First-principles data

[PBEsol] Ir4RuSc6 (Immm): longitudinal speed of sound in a polycrystal = 4.828 km/s, transverse speed of sound in a polycrystal = 2.517 km/s, elastic Debye temperature = 323.6 K
[rVV10] Pt3S3TeSe2 (Cm): longitudinal speed of sound in a polycrystal = 3.276 km/s, transverse speed of sound in a polycrystal = 1.893 km/s, elastic Debye temperature = 224.2 K
[PBEsol] TaNb2Si2Ge4 (P1): longitudinal speed of sound in a polycrystal = 6.301 km/s, transverse speed of sound in a polycrystal = 3.855 km/s, elastic Debye temperature = 509.9 K
[HISS] Ba3RaF8 (Pm-3m): longitudinal speed of sound in a polycrystal = 4.176 km/s, transverse speed of sound in a polycrystal = 2.196 km/s, elastic Debye temperature = 268.3 K
[PBEsol] BaAgVTe3 (P21/m): longitudinal speed of sound in a polycrystal = 3.175 km/s, transverse speed of sound in a polycrystal = 1.729 km/s, elastic Debye temperature = 190.0 K
[SevenNet-0 (machine-learned potential)] AlCoRuTi (F-43m): longitudinal speed of sound in a polycrystal = 6.321 km/s, transverse speed of sound in a polycrystal = 2.893 km/s, elastic Debye temperature = 408.5 K
[SevenNet-0 (machine-learned potential)] ScRuNiZn (F-43m): longitudinal speed of sound in a polycrystal = 4.648 km/s, transverse speed of sound in a polycrystal = 1.961 km/s, elastic Debye temperature = 271.3 K
[PBEsol] Co3GaZr8 (P422): longitudinal speed of sound in a polycrystal = 4.560 km/s, transverse speed of sound in a polycrystal = 1.744 km/s, elastic Debye temperature = 224.3 K
[PBEsol] Ba4Mo2SO7 (C2/m): longitudinal speed of sound in a polycrystal = 5.249 km/s, transverse speed of sound in a polycrystal = 2.715 km/s, elastic Debye temperature = 356.2 K
[PBEsol] Al3Ga2As4Sb (Imm2): longitudinal speed of sound in a polycrystal = 5.129 km/s, transverse speed of sound in a polycrystal = 2.917 km/s, elastic Debye temperature = 335.0 K
[PET-OMat-S+D3(BJ) (machine-learned potential)] CoKRb2H6 (Fm-3m): longitudinal speed of sound in a polycrystal = 4.008 km/s, transverse speed of sound in a polycrystal = 2.329 km/s, elastic Debye temperature = 317.5 K
[PBEsol] PtNi3Pd2Si4 (Amm2): longitudinal speed of sound in a polycrystal = 5.551 km/s, transverse speed of sound in a polycrystal = 2.533 km/s, elastic Debye temperature = 366.6 K
[PBEsol] HgCdMg2SeTe3 (Pm): longitudinal speed of sound in a polycrystal = 3.284 km/s, transverse speed of sound in a polycrystal = 1.538 km/s, elastic Debye temperature = 162.2 K
[HSE06] zincblende MgS: longitudinal speed of sound in a polycrystal = 6.519 km/s, transverse speed of sound in a polycrystal = 3.199 km/s, elastic Debye temperature = 377.8 K
[GFN1-xTB (tight binding)] Al4Ga6P8SbAs (Pm): longitudinal speed of sound in a polycrystal = 5.644 km/s, transverse speed of sound in a polycrystal = 3.103 km/s, elastic Debye temperature = 363.6 K
[HSE06] Al2W2Mo3Ta (I4mm): longitudinal speed of sound in a polycrystal = 5.588 km/s, transverse speed of sound in a polycrystal = 2.866 km/s, elastic Debye temperature = 381.8 K
[PBEsol] SrCa5Sn10 (Amm2): longitudinal speed of sound in a polycrystal = 3.477 km/s, transverse speed of sound in a polycrystal = 1.923 km/s, elastic Debye temperature = 210.7 K
[PBEsol] AlAg2Mn2S6 (C2/m): longitudinal speed of sound in a polycrystal = 4.397 km/s, transverse speed of sound in a polycrystal = 1.905 km/s, elastic Debye temperature = 238.8 K
[PBEsol] TiHf5Si6 (C2): longitudinal speed of sound in a polycrystal = 5.575 km/s, transverse speed of sound in a polycrystal = 3.256 km/s, elastic Debye temperature = 423.9 K
[PBEsol] InScSi2O7 (C2): longitudinal speed of sound in a polycrystal = 7.766 km/s, transverse speed of sound in a polycrystal = 3.992 km/s, elastic Debye temperature = 584.7 K
[PBEsol] rock-salt CaTe (Fm-3m): longitudinal speed of sound in a polycrystal = 4.088 km/s, transverse speed of sound in a polycrystal = 2.386 km/s, elastic Debye temperature = 250.2 K
[PBEsol] Ti15In6BiAs2 (Fmmm): longitudinal speed of sound in a polycrystal = 5.254 km/s, transverse speed of sound in a polycrystal = 2.850 km/s, elastic Debye temperature = 366.1 K
[N12] InAl2GaAs2Sb2 (Cm): longitudinal speed of sound in a polycrystal = 4.480 km/s, transverse speed of sound in a polycrystal = 2.537 km/s, elastic Debye temperature = 281.0 K
[PBEsol] Pt2MnZr (I-4m2): longitudinal speed of sound in a polycrystal = 4.632 km/s, transverse speed of sound in a polycrystal = 2.355 km/s, elastic Debye temperature = 313.3 K
[PBEsol] MnNi5Zn6 (Immm): longitudinal speed of sound in a polycrystal = 5.298 km/s, transverse speed of sound in a polycrystal = 2.696 km/s, elastic Debye temperature = 395.8 K
[r2SCAN] B1 KCl: longitudinal speed of sound in a polycrystal = 4.077 km/s, transverse speed of sound in a polycrystal = 2.288 km/s, elastic Debye temperature = 240.9 K; vs experiment: longitudinal speed of sound = 4.11 km/s (sylvite, polycrystal, pore-free evaporite rock, mean value), transverse speed of sound = 2.17 km/s (from the shear modulus and density), Debye temperature = 230 K (approximate)
[PBEsol] Sc4CuAg5 (Cmmm): longitudinal speed of sound in a polycrystal = 4.364 km/s, transverse speed of sound in a polycrystal = 1.986 km/s, elastic Debye temperature = 254.0 K
[PBEsol] Al5As3Sb2 (Imm2): longitudinal speed of sound in a polycrystal = 5.254 km/s, transverse speed of sound in a polycrystal = 2.947 km/s, elastic Debye temperature = 332.6 K
[PBEsol] AgAlTeSe (I212121): longitudinal speed of sound in a polycrystal = 3.812 km/s, transverse speed of sound in a polycrystal = 1.773 km/s, elastic Debye temperature = 198.6 K
[PBEsol] Na3LiNpO5 (Cm): longitudinal speed of sound in a polycrystal = 4.592 km/s, transverse speed of sound in a polycrystal = 2.689 km/s, elastic Debye temperature = 384.4 K
[HISS] TlAuTi (F-43m): longitudinal speed of sound in a polycrystal = 3.807 km/s, transverse speed of sound in a polycrystal = 1.783 km/s, elastic Debye temperature = 216.7 K
[PET-MAD-S 1.6 (machine-learned potential)] CuAlGe (F-43m): longitudinal speed of sound in a polycrystal = 5.249 km/s, transverse speed of sound in a polycrystal = 2.798 km/s, elastic Debye temperature = 371.4 K